| Compound | Space group | Case | Method | Remark | Result | expt. |
|---|---|---|---|---|---|---|
| trigonal Mg3As2 | - | - | HSE06 | - | phonon thermal conductivity along a at 300 K from the BTE with HSE06 force constants 1.83 W/m-K; lattice thermal conductivity κb at 300 K from HSE06 BTE calculations 1.83 W/m-K; component of the lattice thermal conductivity tensor along c at 300 K (DFT-HSE06, BTE) 2.11 W/m-K; mean free path above which phonons carry half of the heat at 300 K (Boltzmann transport, HSE06) 8.3 nm; average isotopically pure lattice thermal conductivity at 300 K (BTE, HSE06) 1.94 W/m-K; Γ_4ph/Γ_total of heat-carrying modes (300 K, BTE, HSE06) 14.7 % | - |
| In3SnO6 | No. 148 | - | anisotropic Eliashberg theory in r2SCAN | - | Tc within anisotropic Migdal-Eliashberg theory at the r2SCAN level 0.0 K | - |
| Rh6Sn3B2Bi2(0001) slab | No. 189 | - | r²SCAN | perhaps lowered by a distortion | specific surface energy 0.54 J m⁻² | - |
| ordered Cd0.8Zn0.2S | No. 160 | - | HSE06 | - | computed lowest direct bandgap 2.19 eV; mass density 4.60 g/cm³; decomposition energy ΔEd (compound minus competing phases) 21 meV/atom | - |
| La5AlSi2O13 | No. 6 | - | r²SCAN | - | Debye average elastic wave velocity (vm) 3.56 km/s; maximum sound velocity over all directions 6.74 km/s; lowest elastic wave velocity along any direction 3.01 km/s; polycrystalline acoustic impedance 33.4 MRayl; κ_min (Cahill, 300 K) 1.02 W/m-K | - |
| Sr2CrNbO6(11-22) slab | No. 194 | - | r2SCAN+U | may be polar | specific surface energy 1.49 J m⁻² | - |
| KMgBO3 | P213 | - | r²SCAN | - | mass density 2.57 g/cm³; decomposition energy ΔEd (compound minus competing phases) 1 meV/atom; cohesive energy per atom 5.51 eV/atom | density 2.543 g/cm³ (powder, X-ray density, X-ray diffraction) |
| In3AsSe6 | No. 2 | - | DD-r2SCANH with spin-orbit coupling | - | computed band-gap energy 1.57 eV | - |
| Mn2Te3O8 | No. 15 | - | r2SCAN+DMFT at 600 K with no U on the anions, paramagnetic, at long wavelengths | - | long-wavelength index of refraction from dynamical mean-field theory 2.107 | - |
| Ag2CdSnTe3S | No. 8 | - | r²SCAN | - | mass density 5.71 g/cm³; decomposition energy ΔEd (compound minus competing phases) 25 meV/atom; cohesive energy per atom 2.78 eV/atom | - |
| Rb3PdO2 | No. 58 | - | r²SCAN | - | modulus of rigidity (G) 11 GPa; modulus of elasticity 28 GPa | - |
| Pb2Sb2O7 | No. 46 | - | r²SCAN | - | mass density 8.24 g/cm³; decomposition energy ΔEd (compound minus competing phases) 4 meV/atom; cohesive energy per atom 4.29 eV/atom | - |
| Tl2Sn2S5 | No. 15 | wavelength: 355, thickness: 2000, diameter: 80, bias: 5, gap: HSE06, bands: semilocal, electron mobility: 20, hole mobility: 1.5, permittivity: 10, shift: 1.25 | a photodiode's simulation (drift-diffusion from r2SCAN+rVV10 and HSE06, with an input set by hand) | with an input set by hand | photodetector bandwidth 0.20 GHz; quantum efficiency at a wavelength of 355 nm 39 %; product of 3 dB bandwidth and QE 0.08 GHz; saturation photocurrent per unit area 55.1 A/cm² | - |
| Cu2CdSiS4 | No. 121 | - | r2SCANh | - | average volume per atom 19.1 Å^3/atom | Cu2CdSiS4 (Pmn21): volume 19.24 Å³/atom (diffraction) |
| CaBi2O(BO3)2 | P63/m | - | r2SCAN+rVV10 | - | net spin moment 0.00 Bohr magnetons per atom | - |
| Ni3As2(110) slab | No. 115 | nonmagnetic calculation | r²SCAN | - | E_vac − EF 4.80 eV | - |